First-principles data

Within rigid-ion Morse (force field), MgZnO2 in No. 122 (biaxial ε∥ = +0.5%, (100) plane) is found to have a volume per atom of 11.9 Å3/atom.

PbCd3Te4 in No. 160 was studied in SevenNet-0 (machine-learned potential), where its volume per atom equals 38.8 Å3/atom.

ScCdInO4 in No. 160 (external pressure of 7.5 GPa) was studied in r2SCAN, where its volume per atom equals 13.1 Å3/atom.

Within GFN1-xTB (tight binding), zinc-blende SnGe (external pressure of 4.5 GPa) is found to have a volume per atom of 26.6 Å3/atom.

In4As3P in No. 215 was studied in LDA, where its volume per atom equals 26.7 Å3/atom.

Within MACE-MPA-0 (machine-learned potential), Sc7AlN8 in No. 12 is found to have a volume per atom of 11.2 Å3/atom.

Within PET-OMAD-S (machine-learned potential), Zr6GaAl5 in No. 12 is found to have a volume per atom of 18.7 Å3/atom.

Within PBE, NbMn2Al in No. 225 (antiferromagnetic order between adjacent (110) planes) is found to have a volume per atom of 13.5 Å3/atom.

ScCuOS in No. 25 was studied in r2SCAN, where its volume per atom equals 14.8 Å3/atom.

beta-silicon nitride in No. 176 was studied in PW91, where its volume per atom equals 10.7 Å3/atom. In experiments on it, the volume is 10.42 Å³/atom (diffraction).

PbHgSeTe in No. 123 (external pressure of 4 GPa) was studied in PBEsol, where its volume per atom equals 26.5 Å3/atom.

Within PBEsol, Si5C4Ge in Cm (+0.8% biaxial strain in the (001) plane) is found to have a volume per atom of 12.1 Å3/atom.